Within r2SCAN meta-GGA, Sc4Ag2ZnSn2 (P-3m1) is found to have a cell volume per atom of 21.1 Å3/atom.
Within r²SCAN+rVV10, Nowotny–Juza LiZnP is found to have a cell volume per atom of 15.3 Å3/atom. When it is measured, the volume is 16.08 Å³/atom (diffraction).
TiTa₃BeB (#39) was studied in r2SCAN meta-GGA, where its cell volume per atom equals 13.9 Å3/atom.
Within r2SCAN meta-GGA, Zr2FeP2 (P63/mmc) (no spin) is found to have a cell volume per atom of 15.9 Å3/atom.